Crystal & Space group & System & measured & Method & Remark & Result \\
\hline
zirconium trisulfide (ZrS$_{3}$) & - & two-dimensional structure & - & hybrid DFT (HSE06) & - & computed width of the largest electronic gap close to E$_{F}$ 2.055 eV; computed highest occupied to lowest unoccupied eigenvalue gap 2.055 eV \\
Sc$_{4}$C$_{3}$ (scandium carbide) & I-43d, no. 220 & - & - & rSCAN & - & computed width of the largest electronic gap close to E$_{F}$ 0.569 eV; computed highest occupied to lowest unoccupied eigenvalue gap 0.569 eV \\
Rb$_{2}$TeO$_{2}$F$_{4}$ & I4/m, no. 87 & Ba-for-Rb substitution (Ba$_\text{Rb}$), 1 out of 8 & - & r²SCAN+D3(BJ)-ATM & - & computed width of the largest electronic gap close to E$_{F}$ 3.707 eV; computed highest occupied to lowest unoccupied eigenvalue gap 0.000 eV \\
PdZnF$_{6}$ (palladium zinc fluoride) & R-3, no. 148 & Cd-for-Zn substitution (Cd$_\text{Zn}$), 1 out of 4 & - & DD-RSH-CAM & - & computed width of the largest electronic gap close to E$_{F}$ 6.376 eV; computed highest occupied to lowest unoccupied eigenvalue gap 6.376 eV \\
BaCo$_{2}$F$_{6}$ (barium cobalt fluoride) & P-31m, no. 162 & Mn-for-Co substitution (Mn$_\text{Co}$), 1 out of 6 & - & HSEsol & - & computed width of the largest electronic gap close to E$_{F}$ 4.866 eV; computed highest occupied to lowest unoccupied eigenvalue gap 4.866 eV; total magnetic moment per cell 20 μB; maximum site-projected spin moment 4.438 μB \\
Al3NP2 & Imm2 & O substituting for N, 1 in 9 & - & hybrid DFT (HSE06) & - & computed width of the largest electronic gap close to E$_{F}$ 1.075 eV; computed highest occupied to lowest unoccupied eigenvalue gap 0.000 eV \\
Si2GeSn & I212121 & - & - & DFT (LDA) & - & computed width of the largest electronic gap close to E$_{F}$ 0.291 eV; computed highest occupied to lowest unoccupied eigenvalue gap 0.291 eV \\
Ag3K2RbSb2 & R-3m, #166 & gold incorporated on the silver sublattice, 1 in every 12 substituted & - & mTASK & - & computed width of the largest electronic gap close to E$_{F}$ 2.062 eV; computed highest occupied to lowest unoccupied eigenvalue gap 2.062 eV \\
Pb4Se3Te & I4/mmm & neutral Se-on-Te antisite, 32-atom cell & - & mBEEF & - & computed width of the largest electronic gap close to E$_{F}$ 0.633 eV; computed highest occupied to lowest unoccupied eigenvalue gap 0.633 eV \\
SrSnF$_{6}$ (strontium tin fluoride) & P312, no. 149 & Ta-for-Sn substitution (Ta$_\text{Sn}$), 1 out of 6 & - & hybrid DFT (HSE06) & - & computed width of the largest electronic gap close to E$_{F}$ 6.881 eV; computed highest occupied to lowest unoccupied eigenvalue gap 1.166 eV; total magnetic moment per cell 1 μB; maximum site-projected spin moment 0.525 μB \\
Mg2HgZnTe4 & P-4m2 & - & - & r²SCAN0 & - & computed width of the largest electronic gap close to E$_{F}$ 2.757 eV; computed highest occupied to lowest unoccupied eigenvalue gap 2.757 eV \\
Cd$_{3}$SnSe$_{4}$ (cadmium tin selenide) & I-42m, no. 121 & - & - & vdW-DF & - & computed width of the largest electronic gap close to E$_{F}$ 1.194 eV; computed highest occupied to lowest unoccupied eigenvalue gap 1.194 eV \\
CaPbHf$_{2}$O$_{6}$ (calcium lead hafnium oxide) & Imm2, no. 44 & - & - & DD-RSH-CAM & - & computed width of the largest electronic gap close to E$_{F}$ 5.212 eV; computed highest occupied to lowest unoccupied eigenvalue gap 5.212 eV \\
MgCdZnSe$_{3}$ (magnesium cadmium zinc selenide) & Cm, no. 8 & In-for-Zn substitution (In$_\text{Zn}$), 1 out of 6 & - & hybrid DFT (HSE06) & - & computed width of the largest electronic gap close to E$_{F}$ 1.978 eV; computed highest occupied to lowest unoccupied eigenvalue gap 0.000 eV \\
Hf$_{2}$TiSe$_{6}$ (hafnium titanium selenide) & - & Sb-for-Ti substitution (Sb$_\text{Ti}$) in a sheet, 1 out of 4 & - & hybrid DFT (HSE06) & - & computed width of the largest electronic gap close to E$_{F}$ 0.970 eV; computed highest occupied to lowest unoccupied eigenvalue gap 0.000 eV \\
Fr$_{2}$PtH$_{2}$ (francium platinum hydride) & I4/mmm, no. 139 & Co-for-Pt substitution (Co$_\text{Pt}$), 1 out of 5 & - & HISS & doubtful: the moment doesn't fit the electron count, so bands are partly filled on this k-mesh & computed width of the largest electronic gap close to E$_{F}$ 2.098 eV; computed highest occupied to lowest unoccupied eigenvalue gap 0.000 eV; total magnetic moment per cell 2 μB; maximum site-projected spin moment 1.488 μB \\
tavorite-type NiLiSO$_{4}$F & - & neutral native O interstitial (O$_\text{i}$), 32-site supercell & - & ωB97X & - & computed width of the largest electronic gap close to E$_{F}$ 9.947 eV; computed highest occupied to lowest unoccupied eigenvalue gap 9.947 eV; total magnetic moment per cell 0.000 μB; maximum site-projected spin moment 1.789 μB \\
Al$_{4}$InP$_{3}$Sb$_{2}$ & R3m, no. 160 & - & - & hybrid DFT (HSE06) & - & computed width of the largest electronic gap close to E$_{F}$ 1.178 eV; computed highest occupied to lowest unoccupied eigenvalue gap 1.178 eV \\
MgCd$_{2}$Zn$_{3}$Te$_{6}$ (magnesium cadmium zinc telluride) & Pmm2, no. 25 & Cl-for-Te substitution (Cl$_\text{Te}$) (site 3 of 6), 1 out of 12 & - & DFT (LDA) & - & computed width of the largest electronic gap close to E$_{F}$ 0.772 eV; computed highest occupied to lowest unoccupied eigenvalue gap 0.000 eV \\
CaSrNI & P6$_{3}$mc, no. 186 & Te-for-I substitution (Te$_\text{I}$), 1 out of 8 & - & DFT-PBEsol & doubtful: the moment doesn't fit the electron count, so bands are partly filled on this k-mesh & computed width of the largest electronic gap close to E$_{F}$ 1.791 eV; computed highest occupied to lowest unoccupied eigenvalue gap 0.000 eV \\
In$_{4}$PAsSb$_{2}$ & I-42m, no. 121 & - & - & HSEsol & - & computed width of the largest electronic gap close to E$_{F}$ 0.211 eV; computed highest occupied to lowest unoccupied eigenvalue gap 0.211 eV \\
rhombohedral bismuth ferrite & R3c, no. 161 & Zr-for-Fe substitution (Zr$_\text{Fe}$), 1 out of 8 & - & r²SCAN+rVV10 & - & computed width of the largest electronic gap close to E$_{F}$ 1.704 eV; computed highest occupied to lowest unoccupied eigenvalue gap 0.000 eV \\
KLiZnO$_{2}$ (potassium lithium zinc oxide) & C2/m, no. 12 & Al-for-Zn substitution (Al$_\text{Zn}$), 1 out of 6 & - & DFT-PBEsol & - & computed width of the largest electronic gap close to E$_{F}$ 2.281 eV; computed highest occupied to lowest unoccupied eigenvalue gap 0.000 eV \\
titanium trisulfide (TiS$_{3}$) & P2$_{1}$/m, no. 11 & Te-for-S substitution (Te$_\text{S}$) (site 2 of 3), 1 out of 24 & undoped TiS3 (P21/m): band gap 0.9 eV (77 K, photocurrent spectroscopy) & SCAN & - & computed width of the largest electronic gap close to E$_{F}$ 0.515 eV; computed highest occupied to lowest unoccupied eigenvalue gap 0.515 eV \\
strontium stannate (SrSnO$_{3}$) & Imma, no. 74 & - & SrSnO3 (orthorhombic, Pnma): optical gap 3.88 eV (powder, UV-Vis reflectance) & DSH & - & computed width of the largest electronic gap close to E$_{F}$ 4.548 eV; computed highest occupied to lowest unoccupied eigenvalue gap 4.548 eV \\
SnGa$_{2}$O$_{4}$ (tin gallium oxide) & Ama2, no. 40 & - & - & DFT (LDA) & - & computed width of the largest electronic gap close to E$_{F}$ 2.931 eV; computed highest occupied to lowest unoccupied eigenvalue gap 2.931 eV \\
Mg$_{2}$ZnO$_{3}$ (magnesium zinc oxide) & P-3m1, no. 164 & neutral H interstitial (H$_\text{i}$), 24-site supercell & - & r²SCAN0 & doubtful: the moment doesn't fit the electron count, so bands are partly filled on this k-mesh & computed width of the largest electronic gap close to E$_{F}$ 3.660 eV; computed highest occupied to lowest unoccupied eigenvalue gap 0.000 eV; total magnetic moment per cell 0.501 μB; maximum site-projected spin moment 0.113 μB \\
LaBaNO & Pmc2$_{1}$, no. 26 & P-for-N substitution (P$_\text{N}$), x_P = 25% & - & hybrid DFT (HSE06) & - & computed width of the largest electronic gap close to E$_{F}$ 2.156 eV; computed highest occupied to lowest unoccupied eigenvalue gap 2.156 eV \\
4H-zinc sulfide & - & - & band gap 3.85 eV (4H) & revPBE0 & - & computed width of the largest electronic gap close to E$_{F}$ 4.056 eV; computed highest occupied to lowest unoccupied eigenvalue gap 4.056 eV \\
CuGa$_{4}$AlTe$_{8}$ (copper gallium aluminum telluride) & P-42m, no. 111 & Si-for-Ga substitution (Si$_\text{Ga}$), 1 out of 8 & - & hybrid DFT (HSE06) & - & computed width of the largest electronic gap close to E$_{F}$ 0.657 eV; computed highest occupied to lowest unoccupied eigenvalue gap 0.000 eV \\
SrSnHf2O6 & R3 & neutral O vacancy (next to 2 Hf and 1 Sn), 30-atom cell & - & vdW-DF-cx & doubtful & computed width of the largest electronic gap close to E$_{F}$ 1.493 eV \\
HgAg$_{2}$SiS$_{4}$ & Pmn2$_{1}$, no. 31 & Sb-for-Hg substitution (Sb$_\text{Hg}$), 1 out of 4 & - & DFT-PBEsol & doubtful & computed width of the largest electronic gap close to E$_{F}$ 0.579 eV \\